[DFT (r2SCAN)] VO2 (space group Cmcm, no. 63): lattice parameter a = 5.573 angstrom, unit cell dimension b = 8.232 angstrom
[hybrid DFT (HSE06)] Rb2CdGeTe4 (space group I-42m, no. 121), on the lattice of Cs2CdGeTe4: calculated electronic band gap = 1.71 eV
[SOGGA] ordered In0.5Al2.5As2Bi (space group P3m1, no. 156): density of states within about 0.4 eV of the Fermi energy = 0.184 states/eV per atom, Hill shear modulus = 18.21 GPa, Hill-averaged Young's modulus = 49.41 GPa, single-crystal elastic constant C11 = 82.51 GPa, single-crystal elastic constant C12 = 42.47 GPa, single-crystal elastic constant C13 = 41.97 GPa
[r²SCAN+D3(BJ)] C6H6In2F2O4 (space group P-1, no. 2), at 1 GPa (remark: doubtful): m_h* (harmonic average over directions) = 1.454 mₑ
[DFT (r2SCAN)] CaCdCu4O6 (space group Pmm2, no. 25), -0.5% biaxial strain in the (001) plane: maximum distance from O to its first-shell neighbors = 2.010 angstrom, lattice strain Δd/d_0 of the (001) planes = 0.717 %
[DFT (PBEsol)] ScCu5 (space group F-43m, no. 216): polycrystalline Poisson's ratio ν (Hill average) = 0.345, longitudinal sound speed in the polycrystalline material = 5.135 km/s, transverse wave speed c_T in a polycrystalline solid = 2.497 km/s, Debye temperature from elastic wave velocities = 355.4 K
[WC] Ta2Zn (space group Fmmm, no. 69), +1% uniaxial strain along [010]: 589 nm reflectivity = 54.16 %, RI at 589 nm = 3.046, extinction coefficient at 589 nm = 3.195, RI at 193 nm = 1.378, extinction coefficient at 193 nm = 2.545
[DFT (r2SCAN)] SrRuCuZn (space group R3m): ΔE_f = 0.02 eV/atom
[DFT (PBEsol)] LiSbSe2 (space group R-3m, no. 166): lowest optical phonon frequency at Γ (imaginary shown as negative) = 64.62 1/cm
[PET-MAD-S 1.6 (machine-learned potential)] LiBaPb3B3N6 (space group R-3m, no. 166): bulk modulus = 78 GPa
[SCAN] YNi4B (space group P6/mmm, no. 191): density of states within about 0.4 eV of the Fermi energy = 0.573 states/eV per atom
[MACE-MPA-0+D3(BJ) (machine-learned potential)] SrCuInS3 (space group Cmcm, no. 63): Hill shear modulus = 23.91 GPa, Hill-averaged Young's modulus = 63.49 GPa, polycrystalline Poisson's ratio ν (Hill average) = 0.328, longitudinal sound speed in the polycrystalline material = 4.334 km/s, transverse wave speed c_T in a polycrystalline solid = 2.195 km/s, Debye temperature from elastic wave velocities = 269.0 K
[SevenNet-l3i5 (machine-learned potential)] InAl3NSb3 (space group R3m, no. 160) (remark: without LO-TO splitting): ω_max(Γ) = 651 1/cm
[DFT (PBEsol)] Pb2HfNbO6 (space group P4/mmm, no. 123), P4/mmm order with 67% unlike pairs: density of states within about 0.4 eV of the Fermi energy = 0.397 states/eV per atom, total energy with respect to the Fm-3m-ordered phase = 3.386 meV atom⁻¹
[r²SCAN+SOC] HfZrMoTiO8 (space group P222): magnetic moment = 0.17 μB per atom
[DFT (PBEsol)] Mg3GaSn4 (space group Pmmm, no. 47): volume per atom = 22.9 Å^3/atom
[DFT (r2SCAN)] Ti2TaMoNi2 (space group P4mm, no. 99): density of states within about 0.2 eV of the Fermi energy = 0.937 states/eV per atom, single-crystal elastic constant C11 = 228.9 GPa, single-crystal elastic constant C12 = 153.7 GPa, single-crystal elastic constant C13 = 132.9 GPa, single-crystal elastic constant C33 = 301.8 GPa, single-crystal elastic constant C44 = -31.40 GPa
[evGW0@r²SCAN] PbZn4SSe4 (space group I-4m2, no. 119): calculated smallest valence-to-conduction band gap at the same k-point = 2.195 eV
[DFT (PBEsol)] ordered AgIn0.5Ga0.5Se0.5Te1.5 (space group P1, no. 1), P1 order with 50% unlike pairs: relative energy vs. the P1 ordering with 67% heteroatomic pairs = 32.61 meV atom⁻¹
[hybrid DFT (HSE06)] Ca3GeO (space group Imma, no. 74), +1% uniaxial strain along [100]: calculated electronic band gap = 0.58 eV [experimental value: unstrained Ca3GeO (Imma): band gap = 0.8 eV (powder, diffuse reflectance)]
[MACE-MPA-0 (machine-learned potential)] BaAl2In2O7 (space group P63/m, no. 176), at 4.5 GPa: single-crystal elastic constant C44 = 56.00 GPa, polycrystalline Poisson's ratio ν (Hill average) = 0.321, longitudinal sound speed in the polycrystalline material = 6.435 km/s, transverse wave speed c_T in a polycrystalline solid = 3.307 km/s, Debye temperature from elastic wave velocities = 457.7 K
[DFT (r2SCAN)] Mg3NiAu2 (space group P4/mmm, no. 123): ΔE_f = -0.44 eV/atom
[DFT (r2SCAN)] La3TiAl2O9 (space group P-3m1, no. 164), at 6 GPa: lattice parameter a = 5.366 angstrom, c = 6.625 angstrom, crystallographic density D_x = 6.660 g/cm3, average nearest-neighbour interatomic distance = 2.036 angstrom, d_min(O–first shell) = 1.861 angstrom, maximum distance from O to its first-shell neighbors = 1.968 angstrom
[r²SCAN+D3(BJ)] C22Cl14 (space group C2/m): crystallographic density D_x = 1.972 g/cm3, average nearest-neighbour interatomic distance = 1.496 angstrom, lattice parameter a = 8.825 angstrom, unit cell dimension b = 8.810 angstrom, c = 16.48 angstrom, β (conventional cell) = 92.06 deg